orthorhombic PdZnO2 [Pmna, No. 53], -2% biaxial strain parallel to (010) by HSE06@PBE → calculated Eg 2.7 eV
orthorhombic SnZrS4 [Imma, No. 74] by DFT-HSE06 → calculated Eg 1.1 eV
tetragonal AlLaGe [I4_1md, No. 109] by DFT-PBEsol → calculated Eg 0.0 eV; vs observed: band gap 0 eV (a metal, no gap)
tetragonal PdCoFe2 [P4/mmm, No. 123], -4.5% biaxial strain parallel to (001) by DFT-r2SCAN → calculated Eg 0.0 eV
Mg2PbZrO6 [Fm-3m] by HSE06@PBE → calculated Eg 2.1 eV
1T-TiSe2 [P-3m1], -2% biaxial strain in the (0001) plane by r2SCAN+D3(BJ) → calculated Eg 0.0 eV; vs observed: unstrained TiSe2 (1T, normal (undistorted) phase, P-3m1): band gap 0.08 eV (single crystal, ARPES)
trigonal Zn2Mg2S3Se [P3m1, No. 156] by DFT-PBE → calculated Eg 2.0 eV
Li3AsO4 [Pmn21] by HSE06@PBE → calculated Eg 6.1 eV
trigonal InLiTe2 [P3m1, No. 156], +2.25% biaxial strain parallel to (0001) by PW91 → calculated Eg 0.0 eV; vs observed: unstrained InLiTe2 (chalcopyrite, I-42d): band gap 1.46 eV
As2Te3, sheet, -0.8% biaxial strain in its plane by PBE0@PBE → calculated Eg 1.6 eV
tetragonal SnLiCsN2 [P-4m2, No. 115], -0.5% biaxial strain parallel to (001) by DFT-r2SCAN → calculated Eg 1.0 eV
Ti2TaCo3 [P4/mmm], on the lattice of Ti2TaRu3 by DFT-PBEsol → calculated Eg 0.0 eV